{"compound": "Al5As3Se3", "space_group": "Pmm2", "method": "HSE06", "computed bandgap energy [eV]": 2.07}
{"compound": "Chevrel-phase PbMo6Se8", "method": "HSE06", "computed bandgap energy [eV]": 0.00, "measured": "band gap = 0 eV (Chevrel phase, a metal, no gap)"}
{"compound": "Cs3LuAs2", "space_group": "Ibam", "method": "r²SCAN+rVV10", "computed bandgap energy [eV]": 0.95}
{"compound": "MgCO3·3H2O", "space_group": "P21/c", "method": "HSE06", "computed bandgap energy [eV]": 7.10}
{"compound": "SrNi2P2", "space_group": "I4/mmm", "method": "HSE06", "computed bandgap energy [eV]": 0.00, "measured": "SrNi2P2 (Immm): band gap = 0 eV (a metal, no gap)"}
{"compound": "BaIrP", "space_group": "Cmce", "method": "HSE06", "computed bandgap energy [eV]": 0.00}
{"compound": "Li2MnUSe4", "space_group": "P2/m", "method": "HSE06", "computed bandgap energy [eV]": 1.73}
{"compound": "Ba3Zn4Al2", "space_group": "C2/m", "method": "r2SCAN", "computed bandgap energy [eV]": 0.00}
{"compound": "IO2", "space_group": "P21/c", "method": "HSE06", "computed bandgap energy [eV]": 2.53}
{"compound": "(NO2)IrF6", "space_group": "Cmmm", "method": "HSE06", "computed bandgap energy [eV]": 2.08}
{"compound": "CoRuP", "space_group": "P4/nmm", "method": "HSE06", "computed bandgap energy [eV]": 0.00}
{"compound": "VRh2Al3", "space_group": "P4/mmm", "method": "r2SCAN", "computed bandgap energy [eV]": 0.00}
{"compound": "Na4BiH", "space_group": "C2/m", "method": "r²SCAN+rVV10", "computed bandgap energy [eV]": 1.09}
{"compound": "Rb3Cu2MnBr8", "space_group": "P-3m1", "method": "r²SCAN+U+rVV10", "computed bandgap energy [eV]": 0.00}
{"compound": "Na3AgO2", "space_group": "Ibam", "method": "HSE06", "computed bandgap energy [eV]": 2.28}
{"compound": "ZnFe2AsO4", "space_group": "C2/c", "method": "HSE06", "computed bandgap energy [eV]": 0.00}
{"compound": "AgPbAsO4", "space_group": "P-1", "method": "HSE06", "computed bandgap energy [eV]": 3.42}
{"compound": "C14H13NO6", "space_group": "P-1", "method": "HSE06", "computed bandgap energy [eV]": 2.45}
{"compound": "SrMnOS", "space_group": "Pnma", "method": "HSE06", "computed bandgap energy [eV]": 3.62}
{"compound": "Sc3AsTe2", "space_group": "C2/c", "method": "HSE06", "computed bandgap energy [eV]": 0.00}
{"compound": "Li2CuRhO4", "space_group": "P2/m", "method": "HSE06", "computed bandgap energy [eV]": 0.30}
{"compound": "KCrGeS3", "space_group": "P2_1/m", "method": "HSE06", "computed bandgap energy [eV]": 1.37}
{"compound": "Ag2ZnAuCl6", "space_group": "P1", "method": "HSE06", "computed bandgap energy [eV]": 1.70}
{"compound": "BaLa2ScO5", "space_group": "Immm", "method": "HSE06", "computed bandgap energy [eV]": 0.00}
{"compound": "FeNi", "space_group": "Fd-3m", "method": "HSE06", "computed bandgap energy [eV]": 0.00}
{"compound": "CsMn3O6", "space_group": "C2/m", "method": "HSE06", "computed bandgap energy [eV]": 2.17}
{"compound": "C16H14N2O4Pb", "space_group": "C2/c", "method": "r²SCAN+rVV10", "computed bandgap energy [eV]": 2.29}
{"compound": "Ta2PdSe2S4", "space_group": "C2/m", "method": "HSE06", "computed bandgap energy [eV]": 0.40}
{"compound": "C13H12ClNO2", "space_group": "P-1", "method": "HSE06", "computed bandgap energy [eV]": 3.78}
{"compound": "Ni2SbSe2", "space_group": "P63/mmc", "method": "HSE06", "computed bandgap energy [eV]": 0.00}
{"compound": "RbK2Sn2Br7", "space_group": "Imm2", "method": "HSE06", "computed bandgap energy [eV]": 2.31}
{"compound": "Sm3Ga2", "space_group": "I4/mcm", "method": "r2SCAN", "remark": "4f levels left out", "computed bandgap energy [eV]": 0.00}